IrAl5 [Pmmm] by GGA-PBEsol -> near-Fermi-level density of states (DOS, window half-width ≈ 0.2 eV) 0.372 states/eV per atom
Mg4HgSe2Te3 [Imm2], on the lattice of Mg4MnSe2Te3 by GGA-PBEsol -> lowest zone-centre optic mode frequency (negative when imaginary) 18.69 cm-1
zircon-type HfSiO4, at 5 gigapascals by r²SCAN -> calculated direct gap Eg,dir 6.544 eV
In2AlP2Sb [P3m1] by LDA (remark: doubtful: it includes the strain energy of another functional's geometry) -> enthalpy of formation -0.17 eV atom⁻¹
ScZrBi [P4/nmm] by N12 -> near-Fermi-level density of states (DOS, window half-width ≈ 0.2 eV) 0.913 states/eV per atom
K2GaCoO4 [Pm], on the lattice of K2AuCoO4 by r²SCAN -> Γ-point frequency of the computational cell's topmost phonon branch 648.0 cm-1, maximum atom-resolved spin moment 1.743 μ_B
ordered La5Mg0.5Cd0.5 [I4/mmm] by r²SCAN (remark: without LO-TO splitting) -> highest optical phonon frequency at Γ 194 cm-1
Ge3Si [P3m1], -2% biaxial strain in the (0001) plane by GFN1-xTB (tight binding) -> average volume per atom 23.1 Å^3/atom
Cd2HgZn3S6 [P3m1] by Stillinger-Weber (force field) -> stiffness matrix element C44 27.84 GPa, Voigt-Reuss-Hill Poisson ratio ν_VRH 0.316, longitudinal acoustic velocity (polycrystalline average) 5.011 km s⁻¹, transverse elastic wave velocity in the polycrystal 2.600 km s⁻¹, θD^el 308.2 K
zinc-blende BeSe [F-43m] by WC -> average volume per atom 17.0 Å^3/atom
cubic BAs [F-43m], at 6 GPa by HSE -> calculated direct gap Eg,dir 4.180 eV; vs experiment: BAs (F-43m) at ambient pressure: smallest direct gap = 4.12 eV (298 K, ellipsometry)
P [R-3m], at 2 gigapascals by HSE06+D3 -> average volume per atom 22.5 Å^3/atom; vs experiment: P (Cmce) at ambient pressure: volume = 19.03 Å³/atom (293 K, diffraction)